Computed values

Crystal & Space group & Theory & Result & measured \\
\hline
Ti$_{2}$Ni$_{2}$Ga & P4$_{2}$/mnm & DFT (r2SCAN) & reflectance (λ = 450 nm) 56 %; reflectance (λ = 550 nm) 59 %; reflectance (λ = 633 nm) 62 %; reflectance (λ = 650 nm) 62 % & - \\
Ag$_{2}$In$_{2}$GeO$_{6}$ & C2/m & DFT (r2SCAN) & heat of formation -1.3 eV/atom & - \\
C$_{14}$H$_{18}$Cl$_{2}$N$_{2}$Pd & P-1 & r²SCAN+rVV10 & average volume per atom 10 Å^3/atom & volume = 10.51 Å³/atom (293 K, diffraction) \\
Sc3Al4Si2 & P-62m & DFT (r2SCAN) & shortest Al–Si bond length 2.56 Å; nearest-neighbour Al–Al distance 2.64 Å; shortest Sc–Al bond length 2.74 Å & - \\